Ba2MnO6Tl2 [I4/mmm] was studied in r2SCAN, where its magnetic moment equals 0.0 μB/atom. MnNi [P4/mmm] was studied in PBE, where its magnetic moment equals 0.0 μB/atom. natisite-type Li2O5SiV was studied in r2SCAN, where its magnetic moment equals 0.1 μB/atom. Within WC, Pb2FeTaO6 [P4/mmm] (remark: not the ground state) is found to have a magnetic moment of 0.4 μB/atom. Co2Ge2Hf [Pbcm] was studied in PBE, where its magnetic moment equals 0.0 μB/atom. Cr3HfNa2O8 [R-3m] was studied in r2SCAN, where its magnetic moment equals 0.6 μB/atom. K2Ni3O14Si5 [P-1] was studied in r2SCAN, where its magnetic moment equals 0.2 μB/atom. Within r2SCAN, FeNi7Pt6 [P4/mmm] is found to have a magnetic moment of 0.8 μB/atom. BaGeMn [P4/nmm] (-1.6% (001) biaxial strain) was studied in vdW-DF-cx, where its magnetic moment equals 0.0 μB/atom. Within RPBE, a sheet of FeI2 (in-plane εxx = εyy = -1.2%) is found to have a magnetic moment of 1.3 μB/atom. Within PBE+U, Ca2YCr3O8 [P4/mmm] is found to have a magnetic moment of 0.0 μB/atom. Co3S2Sn2 [R-3m] (+0.5% (0001) biaxial strain) was studied in PBEsol, where its magnetic moment equals 0.1 μB/atom. Measurements on unstrained Co3S2Sn2 (shandite, R-3m) find a saturation moment per atom of 0.1329 μB (magnetometry). Within revPBE, Fe4N [Pm-3m] is found to have a magnetic moment of 1.7 μB/atom. As measured, it has a saturation moment per atom of 1.78 μB (cubic, low temperature). Within PBE, FeNi [Pm-3m] is found to have a magnetic moment of 1.8 μB/atom. When Fe0.5Ni0.5 (alloy, Fm-3m) is measured, the saturation moment per atom is 1.56 μB (single crystal, 300 K, disordered, volume magnetization). Within PBE, gamma′-CFe4 [Pm-3m] is found to have a magnetic moment of 1.6 μB/atom. face-centered cubic Co was studied in WC, where its magnetic moment equals 1.6 μB/atom. Experimentally, it has a saturation moment per atom of 1.75 μB (fcc). Cu2O7V2 [C2/m] was studied in vdW-DF (remark: doubtful: it relaxed to a cell whose proportions differ from the given one's by over 8%), where its magnetic moment equals 0.0 μB/atom. TiVO4 [Cmmm] was studied in PBEsol+U, where its magnetic moment equals 0.2 μB/atom. ordered Ru2Si0.5Ge0.5 [P-6m2] was studied in PBE, where its magnetic moment equals 0.3 μB/atom. Within PBE, FeNiB [Ima2] (at 16 GPa) is found to have a magnetic moment of 0.6 μB/atom. Within r²SCAN+rVV10, WMo2VSe8 [P-6m2] is found to have a magnetic moment of 0.1 μB/atom. Within LDA, MnTi3 [Pm-3m] is found to have a magnetic moment of 0.4 μB/atom. Within PBE, Al3Co2Ti [P-3m1] is found to have a magnetic moment of 0.2 μB/atom. Within PBEsol, Al2CoO4 [Fd-3m] (+3.6% biaxial strain in (001), no Poisson relaxation) is found to have a magnetic moment of 0.0 μB/atom.